{"compound": "Zr3AuN", "space_group": "Pm-3m", "method": "PBEsol", "remark": "without LO-TO splitting", "highest-frequency Γ mode without LO–TO splitting [1/cm]": 594}
{"compound": "CaMg2Pt3", "space_group": "P4/mmm", "system": "on the lattice of CaMg2Au3", "method": "HSE12", "remark": "without LO-TO splitting", "highest-frequency Γ mode without LO–TO splitting [1/cm]": 246}
{"compound": "delafossite CuGaO2", "space_group": "R-3m", "system": "+1% biaxial strain in the (10-10) plane", "method": "r²SCAN", "remark": "without LO-TO splitting", "highest-frequency Γ mode without LO–TO splitting [1/cm]": 705, "observed": "unstrained CuGaO2 (rhombohedral delafossite, R-3m): highest zone-centre phonon 729 cm⁻¹ (Raman spectroscopy)"}
{"compound": "ordered CdSn0.5Si0.5Sb2", "space_group": "I-42m", "method": "MACE-MPA-0 (machine-learned potential)", "remark": "without LO-TO splitting", "highest-frequency Γ mode without LO–TO splitting [1/cm]": 279}
{"compound": "Co2CdGe2", "space_group": "P-3m1", "method": "PBEsol", "remark": "without LO-TO splitting", "highest-frequency Γ mode without LO–TO splitting [1/cm]": 316}
{"compound": "Ti3SSe5", "space_group": "P3m1", "system": "under an applied pressure of 2 GPa", "method": "rVV10", "remark": "without LO-TO splitting", "highest-frequency Γ mode without LO–TO splitting [1/cm]": 340}
{"compound": "FeCr3Mo2", "space_group": "R-3m", "system": "uniaxial [11-20] strain of +1.5%", "method": "PET-OMat-S (machine-learned potential)", "remark": "without LO-TO splitting", "highest-frequency Γ mode without LO–TO splitting [1/cm]": 370}
{"compound": "Al2CuPt3", "space_group": "P3m1", "system": "+1.2% biaxial strain parallel to (0001)", "method": "EAM (force field)", "remark": "doubtful: it relaxed to a cell whose proportions differ from the given one's by over 8%; without LO-TO splitting", "highest-frequency Γ mode without LO–TO splitting [1/cm]": 273}
{"compound": "wurtzite GaN", "space_group": "P6_3mc", "system": "+6.75% shear deformation between [1-100] and [11-20]", "method": "PET-MAD-S 1.6 (machine-learned potential)", "remark": "without LO-TO splitting", "highest-frequency Γ mode without LO–TO splitting [1/cm]": 682, "observed": "unstrained GaN (P63mc): highest zone-centre phonon 692 cm⁻¹ (300 K, inelastic x-ray scattering)"}
{"compound": "AlCu2LaMg", "space_group": "I-4m2", "method": "HSE06", "remark": "without LO-TO splitting", "highest-frequency Γ mode without LO–TO splitting [1/cm]": 282}
{"compound": "W", "space_group": "Pm-3n", "system": "+2.4% biaxial strain parallel to (110)", "method": "PBEsol", "remark": "without LO-TO splitting", "highest-frequency Γ mode without LO–TO splitting [1/cm]": 244}
{"compound": "Ag2KFrTe2", "space_group": "P-3m1", "method": "r²SCAN", "remark": "without LO-TO splitting", "highest-frequency Γ mode without LO–TO splitting [1/cm]": 130}
{"compound": "AlCu", "space_group": "Pm-3m", "system": "+1.6% biaxial strain parallel to (001)", "method": "EAM (force field)", "remark": "without LO-TO splitting", "highest-frequency Γ mode without LO–TO splitting [1/cm]": 381}
{"compound": "Ca2Rh3As", "space_group": "R-3m", "system": "+1% biaxial strain in the (0001) plane, other dimensions held", "method": "HSE06", "remark": "without LO-TO splitting", "highest-frequency Γ mode without LO–TO splitting [1/cm]": 254}
{"compound": "Li2ZnSiS4", "space_group": "Pmn2_1", "method": "r²SCAN", "remark": "without LO-TO splitting", "highest-frequency Γ mode without LO–TO splitting [1/cm]": 541}
{"compound": "Zn2SiO4", "space_group": "I-42d", "method": "r2SCAN+D3(BJ)-ATM", "remark": "without LO-TO splitting", "highest-frequency Γ mode without LO–TO splitting [1/cm]": 932}
{"compound": "Nb3CN2", "space_group": "Ima2", "method": "PBEsol", "remark": "without LO-TO splitting", "highest-frequency Γ mode without LO–TO splitting [1/cm]": 753}
{"compound": "Ga3V2Ti", "space_group": "Cmmm", "system": "uniaxial [010] strain of -1.2%", "method": "PBEsol", "remark": "without LO-TO splitting", "highest-frequency Γ mode without LO–TO splitting [1/cm]": 313}
{"compound": "ordered Sc0.2Al0.8N", "space_group": "I-4m2", "system": "uniaxial [100] strain of -2.25%", "method": "PBEsol", "remark": "without LO-TO splitting", "highest-frequency Γ mode without LO–TO splitting [1/cm]": 831}
{"compound": "TiNbSe4", "space_group": "P2/m", "system": "+1% biaxial strain in the (001) plane", "method": "rVV10", "remark": "without LO-TO splitting", "highest-frequency Γ mode without LO–TO splitting [1/cm]": 282}
{"compound": "InRh2Mg", "space_group": "Fm-3m", "method": "PBEsol", "remark": "without LO-TO splitting", "highest-frequency Γ mode without LO–TO splitting [1/cm]": 287}
{"compound": "Ga2HgSe2Te2", "space_group": "C2", "method": "r²SCAN", "remark": "without LO-TO splitting", "highest-frequency Γ mode without LO–TO splitting [1/cm]": 237}
{"compound": "InAl6P6As", "space_group": "R3m", "method": "PBEsol", "remark": "without LO-TO splitting", "highest-frequency Γ mode without LO–TO splitting [1/cm]": 471}
{"compound": "antifluorite Rh2As", "method": "HSE06", "remark": "without LO-TO splitting", "highest-frequency Γ mode without LO–TO splitting [1/cm]": 250}
{"compound": "SrO2", "space_group": "Cmcm", "system": "uniaxial [001] strain of +1.5%", "method": "PBEsol", "remark": "without LO-TO splitting", "highest-frequency Γ mode without LO–TO splitting [1/cm]": 901, "observed": "unstrained SrO2 (I4/mmm): highest zone-centre phonon 865 cm⁻¹ (powder, Raman)"}
{"compound": "SiO2", "space_group": "C222_1", "system": "uniaxial [001] strain of +3%", "method": "r²SCAN", "remark": "without LO-TO splitting", "highest-frequency Γ mode without LO–TO splitting [1/cm]": 1253, "observed": "unstrained SiO2 (P42/mnm): highest zone-centre phonon 966.2 cm⁻¹ (Raman)"}
{"compound": "LaHBrI", "space_group": "R3m", "method": "HSE06+D3", "remark": "without LO-TO splitting", "highest-frequency Γ mode without LO–TO splitting [1/cm]": 956}
{"compound": "ordered Zr0.75Ti0.25O2", "space_group": "P-43m", "method": "PBEsol", "remark": "without LO-TO splitting", "highest-frequency Γ mode without LO–TO splitting [1/cm]": 725}
{"compound": "MgNaRbO2", "space_group": "C2/c", "system": "+3% equibiaxial strain in (001), other strain components zero", "method": "r²SCAN", "remark": "without LO-TO splitting", "highest-frequency Γ mode without LO–TO splitting [1/cm]": 531}
{"compound": "Zn2CdTe3", "space_group": "P3m1", "system": "under an applied pressure of 1.5 GPa", "method": "PET-OMat-S (machine-learned potential)", "remark": "without LO-TO splitting", "highest-frequency Γ mode without LO–TO splitting [1/cm]": 185}
{"compound": "BaY", "space_group": "Cmmm", "method": "PBEsol", "remark": "without LO-TO splitting", "highest-frequency Γ mode without LO–TO splitting [1/cm]": 102}
{"compound": "Hf2CSi", "space_group": "P6_3/mmc", "method": "r²SCAN", "remark": "without LO-TO splitting", "highest-frequency Γ mode without LO–TO splitting [1/cm]": 579}